Simulation summary

At the LAK level, PbHfO2S in P4/mmm (at 6 GPa) shows a calculated band gap of 2.1 eV.

According to GGA-PBE, ordered CoPdSi0.5Ge0.5 in P-6m2 (at 4 GPa) has a lattice constant a of 4.033 Å, a lattice constant c of 5.403 Å, a density of 9.411 g/cm³, a mean distance to the nearest neighbour of 2.441 Å and a mean distance from the Pd site to its 14 nearest neighbours of 2.693 Å.

At the PET-OMAD-S (machine-learned potential) level, thallium monochloride in F-43m shows an energy relative to the rocksalt structure of 107.3 meV/atom.

At the GGA-PBE level, V9Fe3Ga4 in Pm shows a largest spin moment on one atom of 0.020 μB.

At the GGA-PBEsol level, Cu2AuSn in F-43m shows a volume of 16 Å³ per atom.

At the MACE-MPA-0 (machine-learned potential) level, MoSi4C5 in P3m1 shows an energy of formation of -0.1 eV per atom.

At the LAK level, ordered Ga0.6Al0.4As in I-4m2 shows a hole mass (harmonic mean over directions) of 0.198 m_e.

At the PET-OMat-S (machine-learned potential) level, Ni2Ge in Pnma shows a volume of 12 Å³ per atom.

According to GGA-PBE, thallium arsenic selenide in R3m ((10-10) plane strained biaxially by -2%) has a volume of 31 Å³ per atom. In the lab, unstrained Tl3AsSe3 (R3m) shows a volume of 28.50 Å³/atom (diffraction).

According to GGA-PBEsol, Ti2ZrSnO8 in I-4 (uniaxial strain ∥ [001]: -1.2%) has a volume of 11 Å³ per atom.

According to GGA-PBE, WTaC2 in P4/mmm has a density of states within about 0.2 eV of the Fermi level of 0.409 states/eV per atom and a mean Fermi velocity of 8.161 10⁵ m/s.

According to r²SCAN, cubic trisodium bismuthide has a volume of 27 Å³ per atom.

At the DFT-LDA level, ordered Mg0.375Cd0.625Te in Amm2 (Amm2 ordering, 38% unlike pairs) shows a calculated band gap of 1.3 eV.

At the GGA-PBE level, ordered Al0.25Ga0.75Sb in P-43m ((110) plane strained biaxially by -1.2%) shows a volume of 30 Å³ per atom.

At the GGA-PBEsol level, La2MnFeO6 in Fm-3m (remark: doubtful) shows a density of states within about 0.2 eV of the Fermi level of 0.255 states/eV per atom and a spin polarisation near the Fermi level of -97.27 %.

At the GGA-PBEsol level, LaYAl2O6 in I-42m ((100) plane strained biaxially by +3%) shows a lattice constant c of 7.764 Å, a density of 5.780 g/cm³, a mean distance to the nearest neighbour of 2.014 Å, a shortest distance from O to its first shell of neighbours of 1.897 Å, a longest distance from O to its first shell of neighbours of 1.945 Å and a strain normal to the (100) plane of -1.817 %.